When trigonal SiSeO [No. 144] is calculated with r2SCAN, the elastic constant C13 is 33.24 GPa, the elastic constant C33 is 93.79 GPa, the elastic constant C44 is 38.81 GPa, the Poisson's ratio (Hill average) is 0.243, the longitudinal speed of sound in a polycrystal is 4.988 km/s and the transverse speed of sound in a polycrystal is 2.905 km/s.
When cubic manganese trifluoride [No. 221] is calculated with r2SCAN, the density of states within about 0.2 eV of the Fermi level is 0.132 states/eV per atom, the spin polarisation near the Fermi level is 100 %, the shear modulus (Hill average) is 50.16 GPa, the Young's modulus (Hill average) is 131.6 GPa, the elastic constant C11 is 271.4 GPa and the elastic constant C12 is 39.06 GPa.
When rhombohedral Hf3Sc5C8 [No. 166] is calculated with SevenNet-l3i5 (machine-learned potential), the bulk modulus is 175 GPa.
We ran PBEsol on AgSn2InTe4 [Imma] (Imma order with 46% unlike pairs) and found that its volume is 28.3 Å³ per atom.
We ran HSE06 on Ti2Ni12Si7 [P-3] and found that its density of states within about 0.4 eV of the Fermi level is 0.396 states/eV per atom.
We ran MACE-MPA-0 (machine-learned potential) on MgScZr [I4mm] and found that its elastic constant C44 is 57.76 GPa, its Poisson's ratio (Hill average) is 0.256, its longitudinal speed of sound in a polycrystal is 5.249 km/s, its transverse speed of sound in a polycrystal is 3.005 km/s and its elastic Debye temperature is 349.0 K.
When trigonal Ge3Cl2Br4 [No. 164] is calculated with LDA, the energy of formation is -0.95 eV per atom.
When hexagonal Ag2B [No. 194] is calculated with LDA+SOC, the density of states within about 0.2 eV of the Fermi level is 0.360 states/eV per atom.
We ran r2SCAN on rhombohedral AgYO3 [No. 167] (remark: doubtful: two programs disagree under PBEsol) and found that its reflectance at 589 nm is 14.94 % and its extinction coefficient at 589 nm is 0.881.
When triclinic HgLi2GeS3Se [No. 1] (67% unlike-species pairs, P1 ordering) is calculated with SevenNet-0 (machine-learned potential), the energy relative to the Cm order is 2.353 meV/atom.
We ran HSE06 on monoclinic CdSbTe2Cl [No. 12] and found that its volume is 32.3 Å³ per atom.
We ran SevenNet-0 (machine-learned potential) on BaCaNb2O6 [P4/mmm] and found that its energy of formation is -2.74 eV per atom.
When tetragonal VNi2AuS4 [No. 111] (at the lattice parameters of AgNi2VS4) is calculated with r2SCAN, the net moment is 0.25 μB per atom.
We ran rev-vdW-DF2 on tetragonal oxygen [No. 136] (under 4 GPa pressure) (remark: doubtful: a reported test of magnetic order or of stability may not show what is said of it) and found that its net moment is 1.00 μB per atom.
When CdI2-type platinum(IV) selenide is calculated with TM (remark: doubtful: it relaxed to a cell whose proportions differ from the given one's by over 8%), the reflectance at 589 nm is 48.52 %, the refractive index at 589 nm is 3.802, the extinction coefficient at 589 nm is 2.546, the refractive index at 193 nm is 1.969 and the extinction coefficient at 193 nm is 1.750.
We ran PET-OMAD-S (machine-learned potential) on tetragonal VLaSe4 [No. 88] and found that its lowest optical phonon at the zone centre (negative if imaginary) is 35.38 cm⁻¹.
When monoclinic Hf2N2O [No. 12] is calculated with HSE06, the computed band gap is 3.12 eV.
We ran MACE-MPA-0 (machine-learned potential) on hexagonal silicon dioxide [No. 180] and found that its volume is 14.0 Å³ per atom. In the lab, it shows a volume of 13.23 Å³/atom (diffraction).
We ran r2SCAN on triclinic C12H36Cl12O6S6Tc3 [No. 2] and found that its largest spin moment on one atom is 2.241 μB.
When orthorhombic KCO2H [No. 63] (+2% isotropic strain within the (100) plane) is calculated with HSE06, the computed band gap is 6.15 eV.
When tetragonal ZnHgMg2S4 [No. 121] (sheared by +0.75% between the [100] and [001] axes) is calculated with vdW-DF-cx, the computed smallest direct gap is 1.875 eV.
We ran GLLB-SC on monoclinic SbAs5S3Se6 [No. 8] (uniaxial strain ∥ [100]: +1.5%) and found that its computed smallest direct gap is 1.055 eV.
We ran PET-MAD-S 1.6+D3(BJ) (machine-learned potential) on monoclinic KrF3 [No. 14] (under 0.5 GPa pressure) and found that its volume is 16.2 Å³ per atom.
When PdF2-type nickel difluoride (↑↑↓↓) is calculated with r2SCAN+rVV10, the net moment is 0.00 μB per atom.